Simulation summary

ScTaO4 (P-4m2) / hybrid DFT (HSE06) / theoretical lowest direct bandgap 4.404 eV
Co2AgPd2Si5 (P4mm) / WC / theoretical energy gap 0.00 eV
W4S7Se (P3m1), +2.4% uniaxial strain along [1-100], other dimensions held / PBE+D3(BJ) / ⟨dNN⟩ 2.421 Å / minimum first-shell coordination distance d_min of Se 2.524 Å / longest Se–neighbour distance in the first coordination sphere 2.539 Å
Na7Cr5O12 (C2/m) / PBE+U / theoretical Eg sampled on the k-grid (possibly larger than the full-zone gap, set to 0 when less than 0.1 eV) 0.87 eV
MoCSi (I4mm) / DFT-PBEsol / lowest optical-branch frequency at the BZ center (negative for an imaginary mode) 122.2 1/cm
Sn3PbSe2Te2 (I4/mmm), under biaxial strain of -1.5% in the (001) plane / DFT-PBE / theoretical energy gap 0.00 eV
LaGdCuO4 (I4mm), under biaxial strain of +1.5% in the (001) plane / DFT-PBE / ε⊥ (normal to the (001) plane) -0.796 %
BaTe3 (P-42_1m), ε_[100] = +2.4%, uniaxial / PET-OMat-S (machine-learned potential) (remark: without LO-TO splitting) / top zone-centre optical mode 138 1/cm
Na2O (Pn-3m) / vdW-DF-C09 / lowest optical-branch frequency at the BZ center (negative for an imaginary mode) -47.77 1/cm
Lu2Si3N4O3 (P-42_1m) / DFT-PBE / lowest optical-branch frequency at the BZ center (negative for an imaginary mode) 52.16 1/cm
HgZn2Se3 (Immm) / MACE-MPA-0 (machine-learned potential) / enthalpy of formation -0.28 eV/atom
SnSi11 (C222), under biaxial strain of +0.75% in the (001) plane / DFT (r2SCAN) / a-axis length 2.737 Å / b-axis lattice constant 6.909 Å / lattice parameter c 20.90 Å / crystallographic density Dx 3.594 g/cm^3 / ⟨dNN⟩ 2.501 Å / minimum first-shell coordination distance d_min of Sn 2.737 Å
In2O3 (C2/m) / MACE-MPA-0 (machine-learned potential) / average volume per atom 13.7 Å^3/atom [experiment: In2O3 (R-3c): volume = 12.61 Å³/atom (diffraction)]
wurtzite InN / hybrid DFT (HSE06) / theoretical energy gap 0.75 eV [experiment: band gap = 0.69 eV]
InGaNSb (R3m), ε_[0001] = -2.4%, uniaxial / PBEsol+D3(BJ) / N(E) within ~0.2 eV of EF 0.197 states/eV per atom
CaIrO3 (Cmcm), -0.5% biaxial strain in the (001) plane / DFT-PBE / near-EF spin polarization -23.83 % / largest single-site spin moment (m_max) 0.348 μB / strain energy per atom 0.686 meV/atom / mean in-plane stress σ∥ (positive = tensile) -1.687 GPa